First-principles data

We ran r2SCAN on cubic BH4Li (F-43m) and found that its average volume per atom is 7.8 Å³/atom.
When tetragonal CdP4Sn5 (I4/m) is calculated with PBEsol, the average volume per atom is 22.0 Å³/atom.
Experimentally, K3BiO4 (P-1) has a volume of 18.71 Å³/atom (diffraction). We ran r2SCAN on K3BiO4 (P2/c) and found that its average volume per atom is 17.3 Å³/atom.
We ran HSE06 on cubic Ca3O4Pb (Pm-3m) and found that its average volume per atom is 15.0 Å³/atom.
We ran r2SCAN on CsBOF2 (Cmc21) and found that its average volume per atom is 16.8 Å³/atom.
When rhombohedral InRh3Tb2 (R-3m) is calculated with r2SCAN, the average volume per atom is 19.1 Å³/atom.
Experiment gives ClCsO4 (F-43m) a volume of 21.01 Å³/atom (diffraction). When cubic ClCsO4 (F-43m) is calculated with r2SCAN, the average volume per atom is 20.5 Å³/atom.
We ran r2SCAN on CaPtSi3 (Cmmm) and found that its average volume per atom is 18.5 Å³/atom.
We ran HSE06 on Cu2GeS3 (Imm2) and found that its average volume per atom is 18.6 Å³/atom.
When ScI2Cl (C2/m) is calculated with r2SCAN+rVV10, the average volume per atom is 35.5 Å³/atom.
We ran r2SCAN on trigonal AlCuLi (P3m1) and found that its average volume per atom is 13.2 Å³/atom.
Experiment gives Pt3Ta (Pmmn) a volume of 15.39 Å³/atom (diffraction). When orthorhombic Pt3Ta (Pmma) is calculated with r2SCAN, the average volume per atom is 15.6 Å³/atom.
We ran r2SCAN+U on monoclinic F3Ni (C2/c) and found that its average volume per atom is 10.7 Å³/atom.
When LiNi2Sn3 (P-6m2) is calculated with PBEsol, the average volume per atom is 18.2 Å³/atom.
When monoclinic Cs2SiTe3 (C2/m) is calculated with r2SCAN, the average volume per atom is 46.1 Å³/atom.
Measurements on Bi2GeTe4 (R-3m) find a volume of 29.61 Å³/atom (diffraction). When rhombohedral Bi2GeTe4 (R3m) is calculated with rev-vdW-DF2, the average volume per atom is 32.6 Å³/atom.